Formula  Symmetry  System  Theory  Result  experimental value
Rb2OsO2F4  C2/m  +1.5% shear strain between [010] and [100]  r2SCAN meta-GGA  mean distance to the nearest neighbour 2.113 Å; shortest distance from Rb to its first shell of neighbours 2.937 Å; longest distance from Rb to its first shell of neighbours 3.274 Å  -
PtSeSO₈  #8  under biaxial strain of +1.6% in the (010) plane, other dimensions fixed  rev-vdW-DF2  calculated band gap 1.7 eV  -
Zr₂PtNiGe₂  #160  -  MACE-MPA-0 (machine-learned potential)  bulk modulus 161 GPa  -
Pd₄SnBi  #216  lattice fixed to that of Ag₄SnBi  HISS  lowest optical phonon at the zone centre (negative if imaginary) -80.43 cm⁻¹  -
Ga2Te5  I4/m  -  HSE06 hybrid DFT  calculated band gap 1.6 eV  Ga2Te5 (I4/m): smallest direct gap 1.36 eV (film, optical absorption corrected for scattering)
C2SbO3  C2/m  -  OFR2  electron effective mass 1.54 electron masses  -
SrAg2GaGe  I4mm  -  DFT (PBEsol)  phonon-limited resistivity at 300 K 16 μΩ cm  -
baddeleyite-type TiO₂  -  -  PET-OMAD-S (machine-learned potential)  volume 10 Å³ per atom  volume 8.68 Å³/atom (diffraction)
zinc-blende BN  -  uniaxially strained by -1.5% along [111]  DFT (PBEsol)  calculated band gap 4.2 eV  unstrained BN (zincblende, F-43m): band gap 6.4 eV (300 K)
Zr₂TiAu  #123  -  r2SCAN meta-GGA  bulk modulus 120 GPa  -
Au₂TiAl  #225  lattice fixed to that of Zr₂TiAl  SCAN+rVV10  density of states within about 0.2 eV of the Fermi level 0.501 states/eV per atom; mean Fermi velocity 4.517 10⁵ m/s  -
SrCa₃Mg₆Ga₂  #160  -  r2SCAN+SOC  density of states within about 0.4 eV of the Fermi level 0.580 states/eV per atom  -
Mg₂HgGe  #225  -  DFT-LDA  lowest optical phonon at the zone centre (negative if imaginary) 72.80 cm⁻¹  -
Pt₅Ge  #12  -  DFT (PBEsol)  formation energy -0.2 eV per atom  -
Mg₄PtAgGe₂  #187  -  r2SCAN meta-GGA  density of states within about 0.2 eV of the Fermi level 0.327 states/eV per atom  -
Sr₂SnO₄  #64  pressure: 10 GPa  DFT (PBEsol)  lowest optical phonon at the zone centre (negative if imaginary) 51.61 cm⁻¹  -